First-principles data

crystal	space group	case	functional	calculated Eg^dir [eV]	measured
AlGaO3	No. 155	-	WC	3.793	AlGaO3 (alloy, R-3c): band gap = 6.45 eV (film, XPS energy-loss onset)
Bi2Ca2Se5	No. 164	on the lattice of Pb2Bi2Se5	HSE	1.478	-
CsPbBr3	Amm2	+2.4% uniaxial strain along [010]	HSE06@PBE	2.405	-
Al2TaNbS8	C2	-	GGA-PBEsol	1.472	-
ScGa2Al3N6	Cm	-	GGA-PBE	2.935	-
F2FeO2Sb	No. 15	at 4 GPa	DFT-LDA	0.257	-
ordered Na0.5Li0.5C	No. 15	-0.75% biaxial strain in the (001) plane	GGA-PBE	3.531	-
Cu2WS4	P-42m	+3% biaxial strain in the (001) plane, other dimensions held	LDA (VWN)	1.598	-